SnSiGe$_{2}$O$_{8}$ (Imm2)
functional: GGA-PBEsol
unit cell dimension a: 6.253 angstrom
b-axis lattice constant: 6.371 angstrom
cell length c: 5.852 angstrom
theoretical density: 5.984 g/cm^3
mean nearest-neighbour (NN) spacing: 1.849 angstrom

Mn3Sn (I4/mmm)
functional: GGA-PBE
atomic volume: 14.4 Å³/atom
lab value: Mn3Sn (P63/mmc): volume = 15.77 Å³/atom (diffraction)

RbSrVO$_{4}$ (P2$_{1}$2$_{1}$2$_{1}$)
functional: PBE+U
atomic volume: 16.8 Å³/atom

SbGaNP (Pm), +1.5% uniaxial strain along [001]
functional: GGA-PBEsol
distance from N to its farthest first-shell neighbor: 2.305 angstrom
avg. transverse strain ε$_{T}$: -0.426 %

BaSi$_{2}$ (P6/mmm)
functional: SCAN
near-Fermi-level density of states (DOS, window half-width ≈ 0.2 eV): 0.569 states/eV per atom
mean magnitude of the group velocity on the Fermi surface: 5.904 10⁵ m/s

CuAlO$_{2}$ (P4mm)
functional: MACE-MPA-0 (machine-learned potential)
atomic volume: 11.6 Å³/atom
lab value: CuAlO2 (R-3m): volume = 10.04 Å³/atom (diffraction)

GeSi3 (Cm), -2% uniaxial strain along [001]
functional: GFN1-xTB (tight binding)
remark: doubtful: the gap is so narrow that the bands may be inverted
hole eff. mass (directional harmonic avg.): 0.413 m_0

Zn3S2Te (P3m1)
functional: LDA
incompressibility: 80 GPa

Mo$_{2}$SeTe$_{3}$ (P3m1)
functional: rev-vdW-DF2
atomic volume: 25.0 Å³/atom

Y$_{2}$HfGeO$_{7}$ (Cm), at 10 GPa
functional: GGA-PBE
hole eff. mass (directional harmonic avg.): 6.098 m_0

In$_{3}$GaSb$_{3}$As (Amm2)
functional: GGA-PBEsol
remark: doubtful
near-Fermi-level density of states (DOS, window half-width ≈ 0.2 eV): 0.078 states/eV per atom

corundum-type Cr$_{2}$O$_{3}$, -2% biaxial strain in the (0001) plane
functional: GGA-PBEsol
atomic volume: 9.2 Å³/atom
lab value: unstrained Cr2O3 (R-3c): volume = 9.62 Å³/atom (diffraction)

MnCo$_{3}$ (Pm$\bar{3}$m), on the lattice of MnZn3
functional: GGA-PBEsol
theoretical band gap E$_{g}$: 0.00 eV

Ge$_{5}$Si$_{3}$ (P3m1), +2.4% uniaxial strain along [1-100]
functional: PET-MAD-S 1.6 (machine-learned potential)
atomic volume: 22.1 Å³/atom

Zn2SeTe (P3m1)
functional: GGA-PBE
lowest Γ-point phonon frequency excluding acoustic modes (imaginary reported as negative): 44.85 1/cm

HfV3O8 (Pmmm)
functional: PBEsol+U
net magnetic moment μ: 0.25 μ_B/atom